(100) CSi₇ surface [C2/m, #12], 11.2 Å film | r²SCAN | surface formation energy: -0.31 J m⁻²
Zr3Ti3Ge2Si [P-62m] | PBEsol | cell volume per atom: 17.5 Å^3/atom
Ba2CuTeO6 [I4/mmm], neutral O vacancy (5-fold site), 30-atom cell, from the pure elements | MACE-MPA-0 (machine-learned potential) | defect formation energy: 2.09 eV
ordered Mg₀.₂₅Cd₀.₅Zn₀.₂₅Se [P3m1, #156] | PBEsol | average electron effective mass: 0.10 m0
BaAu₂Ga₂ [P4/nmm, #129], In on the Ga site (4-fold site), 1 in 16 | PBEsol | density of states within about 0.4 eV of the Fermi energy: 0.536 states/eV per atom
ordered Sr₀.₅Ca₀.₅IrSi [P4mm, #99], neutral antisite Ca on the Sr sublattice, 24-atom cell, from the pure elements | PBEsol | defect formation energy: -0.12 eV
(110) MoNiP surface [Pnma, #62], 9.2 Å film | HSE06 (remark: doubtful: it includes the strain energy of another functional's geometry) | surface formation energy: 2.08 J m⁻²
MAX-phase Ti₂AlN, Pt on the Al site, 25% Pt | rMS-RPBEl | density of states within about 0.4 eV of the Fermi energy: 0.463 states/eV per atom
CuGeO3 [C2/m] | MACE-MPA-0+D3(BJ) (machine-learned potential) (remark: not the ground state) | G_H: 27.68 GPa | isotropic Young's modulus in the Voigt–Reuss–Hill (VRH) scheme: 68.40 GPa | ν_H: 0.236
Cr [Im-3m], Pt substituting for Cr, 1 in 32 | SOGGA (remark: doubtful: the run may have ended in a false, metastable or unconverged electronic or spin state) | density of states within about 0.4 eV of the Fermi energy: 0.867 states/eV per atom | net spin magnetisation per cell: 0.000 μB | highest spin magnetic moment among all atomic sites: 0.000 μB
Hf₂NbSe₂Te₄ [P3m1, #156], neutral Se vacancy (site 1 of 2), 36-atom cell, from the pure elements | PET-OMAD-S (machine-learned potential) (remark: doubtful: it includes the strain energy of another functional's geometry) | defect formation energy: 3.74 eV
(010) CoPt₃Ni₂ surface [Cmmm, #65], 5.7 Å film | PBEsol | calculated energy band gap: 0.00 eV
WAl₃ [Pmm2, #25], neutral Al vacancy (site 1 of 3), 32-atom cell | r²SCAN | average nearest-neighbor outward relaxation at the defect site: -0.043 Å | largest displacement magnitude among host-lattice atoms: 0.098 Å
LaAgOSe [P4/nmm, #129], neutral Se vacancy, 32-atom cell | HSE06 | calculated widest DOS gap near the Fermi level E_F: 1.763 eV | calculated highest occupied to lowest unoccupied eigenvalue gap: 1.763 eV
zincblende boron monophosphide, Cr on the B site, 1 in 27 | HSE06 | calculated widest DOS gap near the Fermi level E_F: 0.794 eV | calculated highest occupied to lowest unoccupied eigenvalue gap: 0.000 eV | net spin magnetisation per cell: 3 μB | highest spin magnetic moment among all atomic sites: 2.971 μB; vs experimental value: undoped BP (F-43m): band gap 2.1 eV
β-zinc molybdenum oxide, Se on the Zn site, 1 in 4 | PBEsol (remark: doubtful: the cell isn't fully relaxed) | calculated widest DOS gap near the Fermi level E_F: 2.138 eV | calculated highest occupied to lowest unoccupied eigenvalue gap: 0.217 eV; vs experimental value: undoped ZnMoO4 (wolframite, P2/c): band gap 3.22 eV